Na2SrZnSb2 (#11)
functional: HSE06 hybrid DFT
calculated Eg^dir: 0.63 eV

marcasite FeS2 (#58)
functional: r2SCAN meta-GGA
calculated Eg^dir: 1.59 eV

BaAlGeH (#156)
functional: HSE06 hybrid DFT
calculated Eg^dir: 1.63 eV

Pb2MgO5 (#63)
functional: HSE06 hybrid DFT
calculated Eg^dir: 1.88 eV
density: 7.50 g/cm3
formation energy ΔEcp relative to the most competing phases: 36 meV/atom

CsYS2 (#166)
functional: HSE06 hybrid DFT
calculated Eg^dir: 3.71 eV

α-cristobalite GeO2 (#92)
functional: HSE06 hybrid DFT
calculated Eg^dir: 5.45 eV
experiment: GeO2 (rutile, P42/mnm): optical gap 5.35 eV (direct-allowed transition)

Cu2O (Pn-3m)
functional: r2SCAN+rVV10
calculated Eg^dir: 0.80 eV
experiment: band gap 2.2 eV (0 K)

Cu3P (#221)
functional: HSE06 hybrid DFT
calculated Eg^dir: 1.27 eV

YTiNbO6 (P212121)
functional: HSE06 hybrid DFT
calculated Eg^dir: 4.78 eV

KBaCeTaO6 (#216)
functional: HSE06 hybrid DFT
calculated Eg^dir: 3.97 eV

Na2BaSnS4 (#122)
functional: HSE06 hybrid DFT
calculated Eg^dir: 2.87 eV
experiment: band gap 3.27 eV (powder)

KTi2Ni3Bi3 (#44)
functional: HSE06 hybrid DFT
calculated Eg^dir: 1.04 eV

Al2ZrTe4Br2 (P-3m1)
functional: r2SCAN+D4
calculated Eg^dir: 0.60 eV

Na3BP2 (#167)
functional: r2SCAN+rVV10
calculated Eg^dir: 2.34 eV

CsSn2O3F3 (#216)
functional: HSE06 hybrid DFT
calculated Eg^dir: 3.96 eV
density: 5.20 g/cm3
formation energy ΔEcp relative to the most competing phases: 136 meV/atom

LuAgSe2 (#113)
functional: HSE06 hybrid DFT
calculated Eg^dir: 1.89 eV